Compound	Symmetry	Theory	r2SCAN Reuss-averaged bulk modulus at 300 K [GPa]	expt.
ZrMnGe	P-62m	r2SCAN, Reuss's bound at 300 K	115.1	-
Sn3 Zr5	P6<sub>3</sub>/mcm	r2SCAN+rVV10, Reuss's bound at 300 K	110.0	-
N6 Zr5	C2/m	r2SCAN, Reuss's bound at 300 K	210.2	-
Ca1 Cd1 F8 Na1 Y1	I-4m2	r2SCAN, Reuss's bound at 300 K	79.5	-
Ge2SiO6	Ibam	r2SCAN, Reuss's bound at 300 K	28.8	-
La2 O3 Y1	P-3m1	r2SCAN+rVV10, Reuss's bound at 300 K	132.5	-
As1 Hf2 Te2	R-3m	r2SCAN+rVV10, Reuss's bound at 300 K	34.1	-
C3 Ti2 V1	P-3m1	r2SCAN, Reuss's bound at 300 K	271.6	-
B4 Y1	P4/mbm	r2SCAN, Reuss's bound at 300 K	175.7	bulk modulus 185 GPa (powder, high-pressure X-ray diffraction)
9R-BaMnO<sub>3</sub>	-	r2SCAN, Reuss's bound at 300 K	113.1	-
As2 Ca1 Ni2 Zr1	P-3m1	r2SCAN, Reuss's bound at 300 K	98.8	-
La1 Mg1 O6 Ru1 Sr1	Pc	r2SCAN, Reuss's bound at 300 K	142.0	-
Hf1 N4 Y3	Cmmm	r2SCAN, Reuss's bound at 300 K	188.8	-
monoclinic La<sub>2</sub>SiO<sub>5</sub>	-	r2SCAN, Reuss's bound at 300 K	81.2	-
ZrTa2C3	P-3m1	r2SCAN, Reuss's bound at 300 K	291.8	-
Ni1 Si2 Zr1	Cmcm	r2SCAN, Reuss's bound at 300 K	162.2	-
Pb2AuI7	P-1	r2SCAN+rVV10, Reuss's bound at 300 K	13.2	-
Cu4 Si1	I4/m	r2SCAN, Reuss's bound at 300 K	152.1	-
Gd2 O4 Sr1	Pnma	r2SCAN, Reuss's bound at 300 K	102.2	-
N1 Pt1 Ti2	Cmcm	r2SCAN, Reuss's bound at 300 K	219.2	-
Y4TlS2	Cmcm	r2SCAN, Reuss's bound at 300 K	73.7	-
Sc3RhO	Cmcm	r2SCAN, Reuss's bound at 300 K	117.3	-
ferroelectric LiNbO<sub>3</sub>	-	r2SCAN+rVV10, Reuss's bound at 300 K	113.2	bulk modulus 117.38 GPa (trigonal, single crystal, 298 K, Hill average of single-crystal constants, adiabatic, ultrasonic pulse)
N4 Sc1 Ti3	Cmmm	r2SCAN, Reuss's bound at 300 K	262.1	-